## Ni4Pd4Pt (I4/mmm), Fe replacing Ni (FeNi), 1 in every 12 substituted
r2SCAN+rVV10 results
ΔE_sub: -0.8 eV

## Np (Pnma), (001) surface, 3.5 Å film
r2SCAN+SOC results
vacuum work function: 3.1 eV

## TaK3SeTe3 (R3m), neutral Ta vacancy (VTa), supercell size: 32 atoms
r²SCAN results
M_tot per cell: 1 μB
largest atomic spin magnetic moment: 0.138 μB

## monazite-type LaAsO4 (P2_1/c)
HSE06 results
unit-cell parameter a: 6.781 angstrom
b: 7.236 angstrom
c-axis lattice parameter: 8.428 angstrom
experimental value: b = 7.21 Å (X-ray diffraction, on the paper's own axes)

## (100) Nb2HfB4 surface (Immm), 7.9 Å slab
PBEsol results
calculated electronic band gap: 0.0 eV

## Sn3CuPd4Ba2 (P-4m2), Cs replacing Ba (CsBa), 1 in every 8 substituted
PET-OMAD-S (machine-learned potential) results
ΔE_sub: 2.2 eV

## PtIr9W2 (P4/mmm), neutral Pt vacancy (VPt), supercell size: 48 atoms
GAM results
density of states within about 0.4 eV of the Fermi energy: 0.722 states/eV per atom

## (110) SnIn2Se surface (I-42d), 4.5 Å slab
GW (G0W0@PBEsol) results
calculated direct band gap: 2.361 eV

## (010) monoclinic wolframite-type WCuO4 surface (P2/c), 16.6 Å slab
HSE06 results
remark: not the ground state
calculated electronic band gap: 2.8 eV
experimental value: bulk WCuO4 (P-1): band gap 2.3 eV

## AlSr, (11-20) film, around 9 angstroms thick, outermost aluminum swapped out for indium
optB88-vdW results
density of states within about 0.2 eV of the Fermi energy: 1.016 states/eV per atom

## Al2Ga2NP3 (Pm), As replacing N (AsN) (next to 2 Al and 2 Ga), 1 in every 4 substituted
HSE06 results
calculated widest band gap in the vicinity of the Fermi level: 1.375 eV
calculated energy gap between occupied and unoccupied states: 1.375 eV

## InPd2SnBi (C2/m)
PET-OMat-S (machine-learned potential) results
bulk modulus B: 77 GPa

## CdAl11Ag3Au9Sr6 (P2)
HISS results
density of states within about 0.4 eV of the Fermi energy: 0.385 states/eV per atom

## SnPbMg2Se4 (Pmm2), neutral Se vacancy (VSe) (site 1 of 4), supercell size: 32 atoms, reference: pure elements
r²SCAN results
E_f: 3.1 eV

## W5Sc (C2/m)
r²SCAN results
average distance between W and its 12 nearest neighbours: 2.898 angstrom

## (100) CdTe surface (P4_2/mnm), 11.9 Å slab
r²SCAN results
mean NN distance: 2.784 angstrom
slab thickness between the outermost nuclei: 9.198 angstrom
minimum atomic pair distance r_min: 2.725 angstrom